{"compound": "Mo3SnS8", "space_group": "Imm2", "system": "+1.5% biaxial strain in the (010) plane", "method": "PBE+D3(BJ)", "volume [Å³ per atom]": 19.0}
{"compound": "Fe2CoPd5", "space_group": "P4/mmm, no. 123", "system": "(100) in-plane biaxial strain of -1.5%", "method": "BLYP", "magnetic moment [μB per atom]": 1.20}
{"compound": "ordered Ba0.5Sr0.5HfO3", "space_group": "P4/mmm, no. 123", "system": "ε_biax = +2% in the (001) plane, all other strains zero", "method": "HSE06@PBE", "computed smallest direct gap [eV]": 5.561}
{"compound": "4H-zinc sulfide", "method": "GGA-PBEsol", "volume [Å³ per atom]": 19.2, "measured": "volume = 19.81 Å³/atom (4-layer polytype, diffraction)"}
{"compound": "δ-molybdenum mononitride", "space_group": "P6_3mc, no. 186", "method": "optB86b-vdW", "density of states within about 0.4 eV of the Fermi level [states/eV per atom]": 0.386}
{"compound": "GeC (germanium carbide)", "space_group": "F-43m, no. 216", "system": "with the lattice vectors of SiC", "method": "GW (G0W0@PBE)", "computed band gap [eV]": 2.26}
{"compound": "Sb3GaSe4Te2", "system": "free-standing 2D crystal, in-plane εxx = εyy = -0.5%", "method": "GGA-PBE", "remark": "doubtful", "electron affinity [eV]": 4.61}
{"compound": "BaSr2MgGe2O8", "space_group": "P-3m1", "system": "on the lattice of BaSr2MgSi2O8", "method": "r²SCAN", "remark": "without LO-TO splitting", "highest zone-center phonon [cm⁻¹]": 879}